r²SCAN-L predicts that CrMnPt6 [P4/mmm] (biaxial ε∥ = -1%, (110) plane) has a density of states within about 0.2 eV of the Fermi level of 1.091 states/eV per atom, a spin polarisation near the Fermi level of 41.68 % and a largest spin moment on one atom of 3.916 μB.
PBEsol gives Li4Zn3 [R-3m] (starting from the R-3m structure) a density of states within about 0.2 eV of the Fermi level of 0.295 states/eV per atom and an energy relative to the I4/mmm structure of -32.30 meV/atom.
HSE12s gives Zr4HfSiN2 [P-6m2] ((0001) biaxial strain, ε∥ = +2.4%, ε⊥ = 0) a density of states within about 0.2 eV of the Fermi level of 0.578 states/eV per atom.
r²SCAN predicts that In2BiSb [P2_1/m] (remark: doubtful: it relaxed to a cell whose proportions differ from the given one's by over 8%) has a density of states within about 0.2 eV of the Fermi level of 0.284 states/eV per atom.
LDA predicts that Mn2CoSn [F-43m] (under 20 GPa) has a density of states within about 0.2 eV of the Fermi level of 0.978 states/eV per atom, a mean Fermi velocity of 1.154 10⁵ m/s, a spin polarisation near the Fermi level of 88.02 % and a largest spin moment on one atom of 2.427 μB.
AM05 gives Sr4AuZn3 [Pmm2] ((001) biaxial strain, ε∥ = -3%, ε⊥ = 0) a density of states within about 0.2 eV of the Fermi level of 0.752 states/eV per atom.
vdW-DF-C09 gives Zr3CuN [Cmcm] a density of states within about 0.2 eV of the Fermi level of 0.682 states/eV per atom.
r²SCAN+rVV10 gives PtZn7Ni [Fmm2] (at the lattice parameters of PtZn7Ag) a density of states within about 0.2 eV of the Fermi level of 0.315 states/eV per atom.
r²SCAN predicts that AgCu3Al3 [R3m] has a density of states within about 0.2 eV of the Fermi level of 0.314 states/eV per atom.
r²SCAN gives IrCo5Ag2 [Amm2] a density of states within about 0.2 eV of the Fermi level of 0.694 states/eV per atom, a spin polarisation near the Fermi level of -63.90 % and a largest spin moment on one atom of 2.105 μB.
BLYP predicts that MnCoPd2Ni2 [P2/m] has a density of states within about 0.2 eV of the Fermi level of 1.065 states/eV per atom, a spin polarisation near the Fermi level of -24.97 % and a largest spin moment on one atom of 3.229 μB.
PBEsol gives Sr2In2Bi [Cmmm] a density of states within about 0.2 eV of the Fermi level of 0.458 states/eV per atom.
rVV10 predicts that Ni3Ga [I4/mmm] has a density of states within about 0.2 eV of the Fermi level of 1.286 states/eV per atom and a mean Fermi velocity of 1.876 10⁵ m/s.
LDA predicts that PbLi4P2 [Cmmm] has a density of states within about 0.2 eV of the Fermi level of 0.363 states/eV per atom.
LDA predicts that CSe2 [P-3m1] has a density of states within about 0.2 eV of the Fermi level of 0.544 states/eV per atom, a mean Fermi velocity of 6.402 10⁵ m/s and an energy relative to the Cmce structure of 454.9 meV/atom.
PBEsol gives Nb5Cr4 [I4/mmm] a density of states within about 0.2 eV of the Fermi level of 0.793 states/eV per atom.
TPSS gives Cd2WNbN4 [P-6m2] a density of states within about 0.2 eV of the Fermi level of 0.360 states/eV per atom.
MS-PBEl predicts that Zr2Ti2MoC4 [Cm] has a density of states within about 0.2 eV of the Fermi level of 0.434 states/eV per atom.
MS2 gives Ca2Ir3As4 [P4mm] (-1.5% uniaxial deformation along [001]) a density of states within about 0.2 eV of the Fermi level of 0.381 states/eV per atom.
SG4 predicts that Sc4PdCo3 [R-3m] has a density of states within about 0.2 eV of the Fermi level of 0.667 states/eV per atom.
PBEsol predicts that Ba2Rh2Zn [R-3m] (biaxial ε∥ = -0.8%, (10-10) plane) has a density of states within about 0.2 eV of the Fermi level of 1.053 states/eV per atom, an energy relative to the unstrained cell of 0.607 meV/atom and a mean in-plane stress, positive in tension of -0.408 GPa.
WC+SOC gives LuPd4 [I4/m] a density of states within about 0.2 eV of the Fermi level of 0.436 states/eV per atom.
r²SCAN gives ZrIr8 [I4/mmm] a density of states within about 0.2 eV of the Fermi level of 1.090 states/eV per atom.
r²SCAN gives Y4Rh2Co2BC [I4/mmm] (-1.5% strain along the [001] axis, no transverse cell relaxation) a density of states within about 0.2 eV of the Fermi level of 0.359 states/eV per atom, a spin polarisation near the Fermi level of -13.86 % and a largest spin moment on one atom of 0.961 μB.
r²SCAN gives RuAl5Cu2 [P-6m2] a density of states within about 0.2 eV of the Fermi level of 0.566 states/eV per atom.
vdW-DF-C09 predicts that Ta2Mn3Al [P4/mmm] has a density of states within about 0.2 eV of the Fermi level of 1.069 states/eV per atom, a spin polarisation near the Fermi level of -72.40 % and a largest spin moment on one atom of 1.295 μB.
When unstrained Fe3Sn2 (R-3m) is measured, the ordered moment is 2.1 μB (single crystal, for Fe, 5 K, saturation magnetization per Fe). PBEsol gives Fe3Sn2 [R-3m] (biaxial ε∥ = -3%, (0001) plane) a density of states within about 0.2 eV of the Fermi level of 0.628 states/eV per atom, a spin polarisation near the Fermi level of 3.72 %, a largest spin moment on one atom of 1.993 μB and a mean in-plane stress, positive in tension of -11.00 GPa.
r²SCAN predicts that In3BP4 [Imm2] (biaxial ε∥ = +1.2%, (001) plane) has a density of states within about 0.2 eV of the Fermi level of 0.035 states/eV per atom, an energy relative to the unstrained cell of 1.665 meV/atom and a mean in-plane stress, positive in tension of 1.033 GPa.
AM05 predicts that InAl2B2BiSb4 [Imm2] has a density of states within about 0.2 eV of the Fermi level of 0.085 states/eV per atom.
PBEsol predicts that PdCd2 [C2/m] has a density of states within about 0.2 eV of the Fermi level of 0.361 states/eV per atom.
optB88-vdW gives SrMg2Au2In2 [R-3m] a density of states within about 0.2 eV of the Fermi level of 0.392 states/eV per atom.
r²SCAN gives In2SnAs [P6_3/mmc] a density of states within about 0.2 eV of the Fermi level of 0.394 states/eV per atom.